Simulation summary

orthorhombic PaIBr2 in Imm2 by r²SCAN+rVV10 → average volume per atom 36.3 Å³/atom
orthorhombic K6Sn3As5 (potassium tin arsenide) in Pmmn by r²SCAN+rVV10 → average volume per atom 30.6 Å³/atom; vs experiment: volume = 31.00 Å³/atom (diffraction)
Ba8P5I in I-4 by r²SCAN+rVV10 → average volume per atom 34.2 Å³/atom
monoclinic SrCoSeO6 in C2 by r²SCAN+U → average volume per atom 12.3 Å³/atom
tetragonal intermetallic MgAg4Au5 in P4/mmm by DFT-r2SCAN → average volume per atom 17.6 Å³/atom
orthorhombic Na3H2I in Immm by DFT-r2SCAN → average volume per atom 20.3 Å³/atom
CsTaWO6 in Imma by DFT-r2SCAN → average volume per atom 15.6 Å³/atom
Ca2MgZn6 in P-3m1 by DFT-r2SCAN → average volume per atom 19.6 Å³/atom
monoclinic intermetallic Zr3PdGa3 in C2/m by DFT-r2SCAN → average volume per atom 18.5 Å³/atom
tetragonal Li2TaNbRu2Si2 in P-4m2 by DFT-r2SCAN → average volume per atom 13.6 Å³/atom
orthorhombic RaLa2Cr2TiO9 in Cmmm by r²SCAN+U → average volume per atom 12.2 Å³/atom
tetragonal BaCu6As4 (barium copper arsenide) in I4/mmm by DFT-r2SCAN → average volume per atom 17.9 Å³/atom
tetragonal intermetallic La2TiAu3Al4 in P-4m2 by DFT-r2SCAN → average volume per atom 21.0 Å³/atom
monoclinic La3CoGe3 (lanthanum cobalt germanide) in C2/m by DFT-r2SCAN → average volume per atom 24.5 Å³/atom
trigonal EuNiSbH in P3m1 by DFT-r2SCAN → average volume per atom 18.0 Å³/atom
orthorhombic LaTi4N6 (lanthanum titanium nitride) in Cmcm by DFT-r2SCAN → average volume per atom 11.0 Å³/atom